1. spinel cadmium aluminum selenide: r2SCAN calculated bandgap 2.05 eV; vs experimental value: CdAl2Se4 (I-4): band gap = 3.08 eV (13 K, optical energy gap)
2. CaMgS2 in R-3m, #166: DD-r²SCANH calculated bandgap 4.50 eV
3. CoPdSi in P4/nmm: r2SCAN calculated bandgap 0.00 eV
4. Ca2AgTaO6 in P21/m, #11: HSE06 calculated bandgap 1.67 eV
5. NaPm3Se4 in Pm-3m, #221: HSE06 (remark: 4f levels left out) calculated bandgap 0.00 eV
6. CdTiNb2O8 in P2, #3: HSE06 calculated bandgap 4.06 eV
7. HgBe2S3 in Fdd2, #43: HSE06 calculated bandgap 3.26 eV
8. Sr7PbTa16O48 in Cm, #8: HSEsol calculated bandgap 4.21 eV
9. Ba8PbZn15O24 in Fmm2, #42: evGW0 calculated bandgap 3.02 eV
10. BeCN2 in I-4m2: HSE06 calculated bandgap 4.97 eV
11. Ba2CaUO6 in P21/c, #14: HSE06 calculated bandgap 4.13 eV
12. BaGd2NiO5 in Immm, #71: HSE06 calculated bandgap 3.58 eV